Calculated properties

Task: estimate the DFT-PBEsol result for AuAgSb3 [C2].
Answer: formation energy 0.1 eV/atom

Measurements on MgO2Zn (alloy, P63mc) find a band gap of 4.5 eV (film).
Task: estimate the HSE06@PBE result for MgO$_2$Zn [#123] (uniaxially strained by -1.6% along [110]).
Answer: calculated smallest direct gap 4.238 eV

Task: estimate the DFT-PBEsol result for Ba2CaTi3O9 [Cmmm] (+2.4% shear strain between [001] and [100]).
Answer: mean distance to the nearest neighbour 2.112 Å, shortest distance from Ti to its first shell of neighbours 1.942 Å and longest distance from Ti to its first shell of neighbours 1.998 Å

Measurements on PtSn4 (Ccce) find a = 6.418, b = 11.366, c = 6.384 Å (orthorhombic PtSn4, Ccce setting, diffraction refinement, on the paper's own axes).
Task: estimate the DFT-r2SCAN result for PtSn$_4$ [#68] (remark: doubtful: the k-mesh, or the interpolation on it, may be too coarse).
Answer: lattice constant a 6.461 Å and lattice constant c 6.459 Å

Task: estimate the DFT-PBEsol result for CaMg$_4$Sc [#216] (constrained to the CaMg$_4$Y lattice).
Answer: mean distance to the nearest neighbour 3.193 Å and mean distance from the Sc site to its 16 nearest neighbours 3.593 Å

Q: What does DFT-PBEsol give for HfWCo [Fmmm] (+1.5% biaxial strain in the (100) plane)?
A: The lattice constant a is 4.852 Å, the lattice constant b is 8.679 Å, the lattice constant c is 8.768 Å, the density is 15.16 g/cm³, the mean distance to the nearest neighbour is 2.552 Å and the shortest distance from Co to its first shell of neighbours is 2.426 Å.

Task: estimate the MACE-MPA-0 (machine-learned potential) result for AsGaPTl [#25] (-0.75% isotropic strain within the (001) plane).
Answer: volume 26 Å³/atom

Task: estimate the DFT-PBE result for Ba$_2$FeO$_6$Ta [#225].
Answer: magnetic moment 0.5 μB/atom

Q: What does DFT-PBEsol give for SSe$_2$Sn$_3$ [#65] (+1.2% shear, axes [100] and [001])?
A: The mean distance to the nearest neighbour is 2.919 Å, the shortest distance from Se to its first shell of neighbours is 2.938 Å and the longest distance from Se to its first shell of neighbours is 3.023 Å.

Q: What does DFT-r2SCAN give for cubic KO$_3$Ta (biaxially strained by -3% in the (001) plane, cell otherwise fixed) (remark: doubtful)?
A: The hole mass (harmonic mean over directions) is 1.404 m_e.

Q: What does DFT-PBE give for Nb$_2$Rh$_9$V [#194]?
A: The lattice constant a is 5.489 Å and the lattice constant c is 13.33 Å.

Experimentally, CuMg2 (Fddd) has a formation enthalpy of -6.95 kcal/mol (298 K).
Task: estimate the SevenNet-l3i5 (machine-learned potential) result for CuMg$_2$ [#180].
Answer: formation energy -0.1 eV/atom

Q: What does rSCAN give for hexagonal Si$_2$V?
A: The density of states within about 0.2 eV of the Fermi level is 0.542 states/eV per atom.

Task: estimate the DFT-PBE result for gamma-TiCu [P4/nmm] (+0.8% uniaxial strain along [100]).
Answer: density of states within about 0.2 eV of the Fermi level 0.625 states/eV per atom, mean Fermi velocity 3.757 10⁵ m/s, energy relative to the unstrained cell 0.181 meV/atom and uniaxial stress, positive in tension 0.836 GPa

Q: What does PBE+D3(BJ) give for S$_2$Se$_2$TaW [#156] (biaxially strained by +3% in the (0001) plane, cell otherwise fixed)?
A: The density of states within about 0.2 eV of the Fermi level is 0.436 states/eV per atom, the energy relative to the unstrained cell is 25.15 meV/atom and the mean in-plane stress, positive in tension is 6.743 GPa.

Task: estimate the PBE+U result for CoF$_4$Rb [#38].
Answer: volume 17 Å³/atom

Task: estimate the TPSS result for cubic HfO$_3$Sr.
Answer: volume 14 Å³/atom

Task: estimate the DFT-r2SCAN result for Co$_3$F$_8$Li$_4$O [#8] (-2% isotropic strain within the (100) plane).
Answer: largest spin moment on one atom 2.617 μB, energy relative to the unstrained cell 4.654 meV/atom and mean in-plane stress, positive in tension -4.067 GPa

Q: What does DFT-PBEsol give for ScGa2AlN4 [P-42m] (+0.5% biaxial strain in the (001) plane)?
A: The hole mass (harmonic mean over directions) is 1.642 m_e, the energy relative to the unstrained cell is 0.342 meV/atom and the mean in-plane stress, positive in tension is 0.996 GPa.

Task: estimate the DFT-PBEsol result for BaPb2P2 [P-3m1] (remark: without LO-TO splitting).
Answer: highest zone-center phonon 271 cm-1

Q: What does SCAN give for Al$_2$As$_3$GaInP [#38]?
A: The calculated smallest direct gap is 0.845 eV.

Task: estimate the PBE+U result for AlCrO$_7$Zn$_4$ [#194].
Answer: largest spin moment on one atom 3.030 μB

Q: What does PBEsol+D3 give for In4NPAs2 [Pm] (-2.4% uniaxial strain along [010])?
A: The energy relative to the unstrained cell is 3.520 meV/atom and the uniaxial stress, positive in tension is -1.888 GPa.

Task: estimate the MACE-MPA-0 (machine-learned potential) result for BiO$_6$Sr$_2$Ta [#25] (remark: doubtful: it includes the strain energy of another functional's geometry).
Answer: formation energy -2.6 eV/atom

Q: What does DFT-PBE give for In$_3$PSb$_2$ [#156]?
A: The volume is 33 Å³/atom.

When unstrained BiTaO4 (Pnna) is measured, the volume is 13.72 Å³/atom (diffraction).
Q: What does SevenNet-l3i5+D3(BJ) (machine-learned potential) give for BiTaO4 [Cmc21] (+1.5% uniaxial strain along [100])?
A: The volume is 14 Å³/atom.

Task: estimate the DFT (LDA) result for MoS$_2$Se$_2$Ti [#156] (constrained to the WMoS$_2$Se$_2$ lattice).
Answer: density of states at the Fermi level 0.286 states/eV per atom

Task: estimate the PET-OMat-S (machine-learned potential) result for BCoNi [#46] (+1.6% isotropic strain within the (001) plane).
Answer: volume 9 Å³/atom

Q: What does DFT-PBEsol give for Al$_3$N$_7$Sc$_4$ [#71] (-1.2% isotropic strain within the (001) plane)?
A: The hole mass (harmonic mean over directions) is 0.418 m_e, the energy relative to the unstrained cell is 4.989 meV/atom and the mean in-plane stress, positive in tension is -6.542 GPa.

Task: estimate the DFT-r2SCAN result for an ultrathin sheet of Cl$_2$NPSn$_2$ (remark: doubtful).
Answer: electron affinity 5.0 eV

When AsNb (I41md) is measured, the volume is 17.39 Å³/atom (diffraction).
Q: What does DFT-r2SCAN give for AsNb [#109]?
A: The volume is 18 Å³/atom.

Task: estimate the PET-OMat-S (machine-learned potential) result for an ultrathin sheet of NbSSe (in-plane ε$_{xx}$ = ε$_{yy}$ = +0.5%).
Answer: energy relative to the unstrained cell 0.644 meV/atom and mean in-plane stress, positive in tension 0.595 N/m